According to MACE-MPA-0+D3(BJ) (machine-learned potential), tetragonal Be₂AgGaSe₄ [I-42m, #121] has a bulk modulus B0 of 67 GPa.
At the DD-r²SCANH level, tetragonal BaCa₂PSb [P4mm, #99] shows a calculated VBM–CBM gap of 2.57 eV.
According to DFT-PBEsol, tetragonal TaTe₄ (tantalum tetratelluride) [P4/mcc, #124] has a softest optical mode frequency at q = 0 (negative if unstable) of 46.61 cm-1.
According to rVV10, orthorhombic Pd₅Al₃ [Cmmm, #65] has a calculated VBM–CBM gap of 0.00 eV.
At the DFT (LDA) level, cubic VPtGa [F-43m, #216] shows a calculated VBM–CBM gap of 0.17 eV.
At the WC level, orthorhombic BaAu₂SnTe₄ [I222, #23] shows an E_form of -0.50 eV atom⁻¹.
At the rev-vdW-DF2 level, Al2ZrTi [P4mm] shows a volume of 17.8 Å^3/atom.
According to DFT (r2SCAN), trigonal NaSrIrH₆ [P3m1, #156] has a ρ of 5.043 g/cm^3, a mean nearest-neighbor separation of 1.847 Å, an a of 5.036 Å, a unit-cell parameter c of 4.631 Å and a mean distance between the strontium site and the 15 closest atoms of 2.782 Å.
At the hybrid DFT (HSE06) level, trigonal Mn₆N [P-31m, #162] (+0.8% biaxial strain in the (0001) plane) shows a calculated VBM–CBM gap of 0.00 eV.
Experimentally, CsI3 (Pnma) has a volume of 47.45 Å³/atom (diffraction). At the r²SCAN+rVV10+SOC level, rhombohedral CsI₃ (caesium triiodide) [R-3m, #166] shows a volume of 45.5 Å^3/atom.
According to r²SCAN+rVV10, monoclinic Pb₂Sb₂O₄IBr [Pm, #6] has a volume of 23.1 Å^3/atom.
According to PET-OMat-S (machine-learned potential), orthorhombic Sc₂AgGa₃ [Pmm2, #25] (at 16 GPa) has a volume of 15.9 Å^3/atom.